Calculated properties

Within r2SCAN+rVV10, SbSrTl (Pnma, No. 62) is found to have a formation energy of -0.7 eV per atom. Within r2SCAN+rVV10, ScTiP2 (R-3m) is found to have a formation energy of -1.5 eV per atom. Within r2SCAN+rVV10, As$_4$Mg$_5$Sr (P2/m, No. 10) is found to have a formation energy of -0.9 eV per atom. Within HSE06, NaIrS2 (R-3m) is found to have a calculated band gap of 2.2 eV. O$_6$PbSi$_2$ (C2, No. 5) was studied in r2SCAN, where its static dielectric constant equals 7. Within r2SCAN, IK$_2$N$_3$ (P4/mbm, No. 127) is found to have a volume of 24 Å³ per atom. TaTe$_6$Zr (P2$_1$/m, No. 11) was studied in r2SCAN+rVV10, where its formation energy equals -0.6 eV per atom. Experimentally, ErVO4 (I41/amd) has a volume of 13.17 Å³/atom (diffraction). zircon erbium vanadate was studied in r2SCAN, where its volume equals 13 Å³ per atom.